Calculated properties

1. Zr<sub>3</sub>N<sub>4</sub> (space group I-43d): MACE-MPA-0 (machine-learned potential) average volume per atom 16 Å³ per atom
2. HfO<sub>2</sub> (space group I4<sub>1</sub>/amd): PBE average volume per atom 30 Å³ per atom; vs lab value: HfO2 (P21/c): volume = 11.53 Å³/atom (diffraction)
3. 4H-Cu: PBE average volume per atom 12 Å³ per atom; vs lab value: Cu (Fm-3m): volume = 11.81 Å³/atom (diffraction)
4. KLaZr<sub>2</sub>O<sub>6</sub> (space group I-42m), at a pressure of 3 GPa: PBE average volume per atom 14 Å³ per atom
5. BaPbTi<sub>2</sub>O<sub>6</sub> (space group I4mm): PBE average volume per atom 14 Å³ per atom
6. ordered In<sub>0.5</sub>Ga<sub>0.5</sub>As (space group P3m1), -1.6% biaxial strain parallel to (0001): PBEsol average volume per atom 25 Å³ per atom
7. NbV2Pd5Ni4 (space group Pmmn): PBE average volume per atom 14 Å³ per atom
8. Sb<sub>2</sub>O<sub>3</sub> (space group P-3m1): r²SCAN+D4 average volume per atom 14 Å³ per atom; vs lab value: Sb2O3 (Fd-3m): volume = 17.34 Å³/atom (diffraction)